Benchmark for SrMg3SiN4 (I41/a)

### Band gap
| source | value | notes |
|---|---|---|
| r²SCAN | 3.16 eV | calculated |
| LC-ωPBE, on the r2SCAN structure | 9.06 eV | calculated |
| r2SCAN+D4 | 3.22 eV | calculated |
| vdW-DF-cx | 2.57 eV | calculated |
| LDA | 2.79 eV | calculated |
| GGA-PBEsol | 2.53 eV | calculated |
| HSE06 | 3.76 eV | calculated |
| BLYP | 2.55 eV | calculated |
| optB86b-vdW | 2.59 eV | calculated |
| PBE0 | 4.51 eV | calculated |
| evGW0, on the r2SCAN structure | 4.49 eV | calculated |
| r2SCANh | 3.87 eV | calculated |
| revPBE | 2.35 eV | calculated |
| HSE06+D3 | 4.06 eV | calculated |
| lab | 3.9 eV | approximate |

### Lattice constant c
| source | value | notes |
|---|---|---|
| PBE0 | 13.52 Å | calculated |
| r2SCAN+D4 | 13.51 Å | calculated |
| r²SCAN | 13.54 Å | calculated |
| GGA-PBE | 13.63 Å | calculated |
| rev-vdW-DF2 | 13.56 Å | calculated |
| SCAN | 13.5 Å | calculated |
| r2SCAN0 | 13.47 Å | calculated |
| vdW-DF-cx | 13.56 Å | calculated |
| r2SCAN+D3 | 13.49 Å | calculated |
| MS2 | 13.52 Å | calculated |
| HSE06 | 13.52 Å | calculated |
| GGA-PBEsol | 13.54 Å | calculated |
| LDA | 13.4 Å | calculated |
| BLYP | 13.68 Å | calculated |
| lab | 13.512 Å | 293 K, diffraction |

### Volume
| source | value | notes |
|---|---|---|
| r2SCANh | 12.4 Å³/atom | calculated |
| LAK | 12.55 Å³/atom | calculated |
| GGA-PBE | 12.78 Å³/atom | calculated |
| optB88-vdW | 12.63 Å³/atom | calculated |
| revPBE+D3 | 12.26 Å³/atom | calculated |
| LDA | 12.07 Å³/atom | calculated |
| B3LYP | 12.65 Å³/atom | calculated |
| r²SCAN | 12.48 Å³/atom | calculated |
| BLYP | 13.03 Å³/atom | calculated |
| GGA-PBEsol | 12.46 Å³/atom | calculated |
| MS2 | 12.42 Å³/atom | calculated |
| HSE06 | 12.43 Å³/atom | calculated |
| HSE06+D3 | 11.97 Å³/atom | calculated |
| PBE0 | 12.42 Å³/atom | calculated |
| lab | 12.40 Å³/atom | 293 K, diffraction |